First-principles data

formula	space group	case	theory	remark	result	expt.
elemental rubidium (Rb)	Im3̄m	-	optB88-vdW	-	volume 71.5 Å³/atom	volume = 87.10 Å³/atom (5 K, diffraction)
KO₃Br	R3m	at 4.5 GPa	r2SCAN meta-GGA	-	change in volume -12.11 %	-
ScGaAl₂N₄	P4mm	-	PW91	-	calculated smallest direct gap 0.769 eV	-
YPd2Si2	I4/mmm	-	DFT (PBEsol)	without LO-TO splitting	highest zone-center phonon 452 cm-1	-
germanium triphosphide (GeP₃)	R3̄m	-	r2SCAN meta-GGA	-	volume 18.3 Å³/atom	volume = 17.81 Å³/atom (diffraction)
Ag₂BrCl	P4/mmm	-	HSE06@PBE	-	calculated band gap 1.86 eV	-
MgZnO₂	P4/mmm	+2.4% biaxial strain in the (001) plane	HSE06@PBE	-	calculated band gap 3.20 eV	Mg0.5Zn0.5O (alloy): band gap = 4.5 eV (film, metastable solid solution)
C15 ZrMo₂	Fd3̄m	-2.4% biaxial strain in the (001) plane	DFT (PBEsol)	-	density 8.974 g/cm³; mean distance to the nearest neighbour 2.753 Å; shortest distance from Mo to its first shell of neighbours 2.598 Å; longest distance from Mo to its first shell of neighbours 2.672 Å; strain normal to the (001) plane 3.037 %	unstrained ZrMo2 (C15 Laves, Fd-3m): density = 8605 kg/m³ (polycrystal, theoretical density from lattice constant, XRD)
Pt₂Cu₃	P3̄m1	-	DFT (PBEsol)	-	lattice constant a 4.124 Å; lattice constant c 5.016 Å; density 13.05 g/cm³; mean distance to the nearest neighbour 2.460 Å	-
zinc-blende AlP	F-43m	-	HSE06 hybrid DFT	-	calculated smallest direct gap 4.434 eV	smallest direct gap = 3.6 eV (298 K)
FeSi-type RuSi	P213	-	PET-MAD-S 1.6 (machine-learned potential)	-	volume 13.1 Å³/atom	-
anti-CdCl2-type cesium monoxide	R3̄m	at 3 GPa	PET-OMAD-S (machine-learned potential)	-	bulk modulus 27 GPa	-